DFT results

Crystal; Space group; Case; Theory; Result; measured
ZrSi4C5; P3m1; -; GGA-PBEsol; volume per atom 11 A^3/atom; -
TiZr2S5Se; Cm; (001)-plane biaxial strain: -0.75%; r²SCAN+D3(BJ); volume per atom 22 A^3/atom; -
zinc blende GaN; F-43m; -0.8% [110] uniaxial strain; Stillinger-Weber (force field); volume per atom 11 A^3/atom; unstrained GaN (P63mc): volume 11.52 Å³/atom (diffraction)
Au2HgSnS2Te2; Fmm2; fixed Ag2HgSnS2Te2 cell; r²SCAN; average of the 4 shortest interatomic distances from the Au site 2.655 Å; -
Al3Sb2As; Cmcm; -2.4% uniaxial strain along [001]; GGA-PBEsol; volume per atom 21 A^3/atom; -
HMnOI; Cmc21; -; r²SCAN; volume per atom 17 A^3/atom; -
PbS; Cmcm; external pressure of 4 GPa; rev-vdW-DF2; "directionally averaged hole effective mass (harmonic mean) 0.178 m0; median energy of optical transitions 2.958 eV"; PbS (Fm-3m) at ambient pressure: hole mass 0.1 m_e (approximate)
RuGe; C2/m; fixed CoGe cell; optPBE-vdW; DOS within ~0.2 eV of EF 0.771 states/eV per atom; -